Computed values

Compound & Space group & System & experiment & Functional & Calculated minimum vertical band gap [eV] \\
\hline
Ca4O8PbSn & P2/m & -3% biaxial (100) strain at constant perpendicular cell length & - & GGA-PBE & 2.226 \\
GeO8SiSn2 & Cmm2 & - & - & GGA-PBE & 1.147 \\
MgCd2ZnO4 & Cm & -1.5% uniaxial strain along [100] & - & GGA-PBEsol & 0.389 \\
arsenic triiodide (AsI3) & - & atomically thin sheet, +0.5% equibiaxial in-plane strain & - & GGA-PBEsol & 2.294 \\
Ba2HfN4Zr & P4mm & - & - & GGA-PBEsol & 0.998 \\
C6GeSi5 & P3m1 & under 2 GPa & - & HSE06@PBE & 4.160 \\
cadmium chloride (CdCl2) & - & atomically thin sheet & - & HSE06 hybrid DFT & 5.536 \\
O3Rb2Sn2 & R-3m & +1% biaxial (0001) strain at constant perpendicular cell length & - & HSE06@PBE & 1.934 \\
Ba2O6PbZr & P4/mmm & - & - & PW91 & 0.543 \\
2H-copper gallium oxide & - & - & CuGaO2 (Pna21): band gap = 1.47 eV (powder, diffuse reflectance absorption edge) & r²SCANh & 2.978 \\
As5In8P3 & Amm2 & Amm2 ordering, 54% unlike pairs & - & r2SCAN meta-GGA & 0.402 \\
Ge2SeTe & - & atomically thin sheet, -1% in-plane uniaxial strain perpendicular to the shortest lattice vector & - & GLLB-SC & 1.163 \\
BaK2O4Sn & C2/m & +2.4% biaxial strain parallel to (100) & - & HSE06@PBE & 3.246 \\
carbon dioxide (CO2) & C2 & -4.5% biaxial (001) strain at constant perpendicular cell length & - & PW91 & 8.095 \\
BiLiTe2 & R-3m & - & - & GGA-PBEsol & 1.037 \\
LaNaO6Zr2 & P4/mmm & - & - & revPBE & 3.397 \\
MoSe4W & P-6m2 & - & MoSe4W (alloy, P63/mmc): smallest direct gap = 1.6 eV (80 K, reflectance) & rev-vdW-DF2 & 1.286 \\
Si2Sn & I-4m2 & -0.75% biaxial strain parallel to (001) & - & HSE06@PBE & 0.813 \\
HfO8Si2W & Imm2 & - & - & HSE06@PBE & 1.579 \\
BaHfO6SnTi & F-43m & - & - & RPBE & 2.503 \\
AgO5SeV & Pbcm & - & - & GGA-PBEsol & 0.416 \\
C5Si4Sn & R3m & - & - & LAK & 3.410 \\
alpha-hafnium nitride bromide & - & under 4 GPa & - & DFT-LDA & 2.065 \\
gallium nitride (GaN) & - & +1% strain applied along the [11-20] axis & unstrained GaN (wurtzite, P63mc): band gap = 3.4 eV (at Γ) & HSE06@PBE & 3.145 \\